Simulation summary

Within GW (G0W0@PBE), rhombohedral LiNbO3 (R3c, #161) is found to have a computed band gap of 5.0 eV. As measured, it has an optical gap of 3.72 eV (single crystal, nominally pure, congruent composition (Li-deficient), optical transmission edge). The (110) surface of cerium hafnium nitride (CeHfN2) (P4/mmm, #123) (d_slab = 7.1 Å) was studied in PBEsol, where its computed band gap equals 0.0 eV. The (001) surface of CaBi2 (Cmcm) (11.3 Å film) was studied in r²SCAN+rVV10, where its computed band gap equals 0.0 eV. Measurements on bulk CaBi2 (Cmcm) find a band gap of 0 eV (a metal, no gap). Within MS2, Ge2SiSn (Fmm2, #42) is found to have a computed band gap of 0.0 eV.